Fe₆CoPt [P4/mmm], uniaxial strain ∥ [110]: -3% | MACE-MPA-0 (machine-learned potential) | mean atomic volume: 12.3 Å3/atom
silicon dioxide [C2/c] | BKS (force field) (remark: doubtful: it relaxed to a cell whose proportions differ from the given one's by over 8%) | mean atomic volume: 13.2 Å3/atom; vs experimental value: volume = 17.22 Å³/atom (diffraction)
WMoS₂Se₂ [P3m1] | PBE+D3(BJ) | mean atomic volume: 18.5 Å3/atom
HgZnTe2 [R3m] | PET-OMat-S (machine-learned potential) | mean atomic volume: 33.1 Å3/atom
PbRu₂SnO₆ [P4/mmm] | MACE-MPA-0 (machine-learned potential) | mean atomic volume: 12.8 Å3/atom
zinc-blende GaP [F-43m] | GFN1-xTB (tight binding) | mean atomic volume: 22.5 Å3/atom; vs experimental value: volume = 20.24 Å³/atom (diffraction)
Ga₃AlSb₂As₂ [Cm] | DFT-PBEsol | mean atomic volume: 25.6 Å3/atom
TaNbO4 [P21/c], +2.4% biaxial strain in the (100) plane | SevenNet-l3i5 (machine-learned potential) | mean atomic volume: 12.4 Å3/atom
spinel cadmium indium selenide | DFT-PBE | mean atomic volume: 27.5 Å3/atom
HfNb₃O₈ [Immm], under an applied pressure of 6 GPa | DFT-PBE | mean atomic volume: 11.9 Å3/atom
Mg2LaPd9 [R-3m] | PET-OMat-S (machine-learned potential) | mean atomic volume: 18.0 Å3/atom
HfWO5 [Pmn21] | DFT-PBE | mean atomic volume: 14.3 Å3/atom